Simulation summary

| crystal | symmetry | case | theory | cell volume per atom [Å3/atom] | expt. |
|---|---|---|---|---|---|
| GaAl$_{2}$P$_{3}$ | Cmc2$_{1}$, No. 36 | Cmc21 ordered phase, 33% dissimilar pairs | MACE-MPA-0 (machine-learned potential) | 20.9 | - |
| ordered MgSn$_{0.5}$Si$_{0.5}$O$_{3}$ | R3, No. 146 | biaxial ε$_{∥}$ = +3%, (0001) plane | SevenNet-0 (machine-learned potential) | 10.8 | - |
| 3C-SiC | F$\bar{4}$3m, No. 216 | 6 GPa | GFN1-xTB (tight binding) | 11.0 | SiC (F-43m) at ambient pressure: volume 10.35 Å³/atom (diffraction) |
| Ti3Co2NiSi3 | Amm2 | -1.5% uniaxial strain along [100] | PBEsol | 12.6 | - |
| Ge2SeTe | R-3m | - | PBE | 24.7 | - |
| BaTiO3 | Amm2 | at 4 GPa | PBE | 13.0 | BaTiO3 (Amm2) at ambient pressure: volume 12.85 Å³/atom (diffraction) |
| PdNiAg2 | Pmmm | -0.8% biaxial strain in the (010) plane | PBE | 15.3 | - |
| Hg2SSe | P-4m2 | - | LDA | 26.4 | - |